HSE06 gives Sr3MnO4 [Pmn21] a calculated lowest direct bandgap of 2.58 eV.
r²SCAN+rVV10 gives Mo₃As₅ [C2/m] a volume per atom of 17.9 Å³/atom.
r²SCAN+rVV10 predicts that Ge₅OSe₄ [P2₁/m] has a density ρ of 5.19 g cm⁻³, a decomposition energy (negative if stable) of 104 meV atom⁻¹, a cohesive energy of 3.77 eV atom⁻¹ and a total density of states (TDOS) at EF of 0.07 per eV per atom.
r²SCAN+rVV10 gives Bi₃SbTe₆ [P-3m1] a density ρ of 7.51 g cm⁻³, a decomposition energy (negative if stable) of 66 meV atom⁻¹, a cohesive energy of 2.71 eV atom⁻¹ and a total density of states (TDOS) at EF of 0.03 per eV per atom.
diffusion Monte Carlo on cohesion (with LDA's fixed nodes, against r²SCAN) predicts that MgBe₈C₃N₂ [P-3m1] has a ΔE_coh (DMC − DFT) of -0.26 eV atom⁻¹.
r2SCAN predicts that K₃Na₂Hf₃Ti₄Te₁₄ [P-3m1] has a volume per atom of 30.1 Å³/atom.
AFQMC on cohesion (against r²SCAN) gives LiCa₂CuSeS₂ [R3m] an AFQMC correction to the cohesive energy of -0.06 eV atom⁻¹.
r2SCAN gives Nb₃Mn₃C [I4₁md] a bulk modulus K of 149 GPa.
r²SCAN+rVV10 gives ZrRuF₈ [Cmmm] a maximum local moment m_max of 1.06 μB, a Js of 0.00 T and a min(E_non-FM) − EFM of -1 meV per magnetic atom.
r2SCAN gives Na₃MoN₃ [Cc] a magnetization M of 0.00 Bohr magnetons per atom.
r2SCAN predicts that Cu₃Zn₂O₅ [C2/m] has a density ρ of 6.68 g cm⁻³, a decomposition energy (negative if stable) of 78 meV atom⁻¹ and a cohesive energy of 3.92 eV atom⁻¹.
r²SCAN+U predicts that CaMnFe₄O₈ [R3m] has a magnetization M of 0.00 Bohr magnetons per atom.
r2SCAN gives La₂TiAu₄O₂ [I4/mmm] (remark: the magnetic order is undecided) a maximum local moment m_max of 0.74 μB, a Js of 0.00 T, an absolute spin polarisation at the Fermi level of 0.00 % and a min(E_non-FM) − EFM of -11 meV per magnetic atom.
r2SCAN predicts that Sr5CoP4 [Cmmm] has a volume per atom of 30.5 Å³/atom.
r2SCAN gives Hf₄Nb₂Mn₇ [R-3m] a bulk modulus K of 102 GPa.
r²SCAN+U predicts that K₂CoO₃ [Cmcm] has a magnetization M of 0.00 Bohr magnetons per atom.
r²SCAN+U+rVV10 gives NaCu₂MnTc₄O₁₂ [Immm] a density ρ of 6.29 g cm⁻³ and a decomposition energy (negative if stable) of -6 meV atom⁻¹.
r2SCAN predicts that Co₃Ge [Immm] has a maximum local moment m_max of 1.88 μB, a Js of 1.28 T, an absolute spin polarisation at the Fermi level of 63 % and a min(E_non-FM) − EFM of 96 meV per magnetic atom.
r2SCAN gives ScFe6Ga6 [Immm] a density ρ of 7.37 g cm⁻³, a decomposition energy (negative if stable) of -24 meV atom⁻¹, a cohesive energy of 4.05 eV atom⁻¹ and a total density of states (TDOS) at EF of 0.40 per eV per atom.
r²SCAN+U gives Co₂As₂O₇ [Cc] a volume per atom of 12.1 Å³/atom. Measurements on Co2As2O7 (P-1) find a volume of 11.81 Å³/atom (295 K, diffraction).
the RPA on the spins' coupling (on r²SCAN+U's orbitals) predicts that LiYVO₄ [Pnma] (remark: too small to rank the orders) has an E_AFM − EFM (RPA) of -1 meV per magnetic atom.
r²SCAN+rVV10 predicts that IrSiTe [R-3m] (no spin) has a volume per atom of 19.7 Å³/atom.
r²SCAN+rVV10 predicts that Ge₃Sb₄ [R-3m] has a volume per atom of 28.2 Å³/atom.
PBEsol predicts that V₂Ru₃Sb [P-3m1] has a volume per atom of 14.2 Å³/atom.